DFT results

sillenite bismuth silicon oxide / GW (G0W0 from r²SCAN) / theoretical band gap: 3.83 eV; vs experimental value: band gap 3.25 eV (single crystal, spectroscopic ellipsometry)
NiAg6Cl12 in R-3 / r²SCAN+U+rVV10 / EFG tensor eigenvalue Vzz for Ag: -5.09 ×10²¹ V/m² / Ag quadrupolar asymmetry parameter ηQ: 0.29 / EFG tensor eigenvalue Vzz for Ni: 0.20 ×10²¹ V/m² / Ni quadrupolar asymmetry parameter ηQ: 0.00 / Ni NQCC (absolute value): 0.792 MHz / highest NQR transition frequency for Ni: 0.396 MHz
Ba2(ClO2)4·7H2O in C2/c / r²SCAN + spin-orbit coupling / spin-splitting energy ΔE (VB): 0.00 meV / k-linear spin-splitting coefficient of the valence band: 0.00 eV Å / spin splitting of the conduction band: 0.00 meV / k-linear conduction-band spin-splitting coefficient: 0.00 eV Å
Hf2CuLi3Se6 in C2/m / r²SCAN shifted to the HSE06 gap / refractive index extrapolated to infinite wavelength: 2.86 / electronic part of the relative permittivity (εel): 8.18 / refractive index at 589 nm: 3.91 / birefringence Δn at long wavelengths: 0.333 / double refraction for 589 nm light: 1.499 / photon energy hν at the 1 per micron onset of direct absorption: 1.84 eV
MnH2I4 in P-1 / r²SCAN+U+rVV10 / enthalpy of formation: -0.33 eV/atom
Cr2Ba3O6 in R-3c / r²SCAN+U / enthalpy of formation: -2.70 eV/atom
layered double perovskite SnCuLa2O6 / r²SCAN+U / Cu spin moment magnitude (with SOC): 0.62 μB
Sn2CaBr6 in C2/m / r²SCAN+rVV10 / modulus of rigidity (G): 10.2 GPa / Young's modulus (Y): 26.1 GPa / Poisson's ratio σ: 0.28 / density: 4.52 g/cm3 / bulk modulus −V(∂P/∂V): 18.8 GPa / universal anisotropy index A^U: 1.8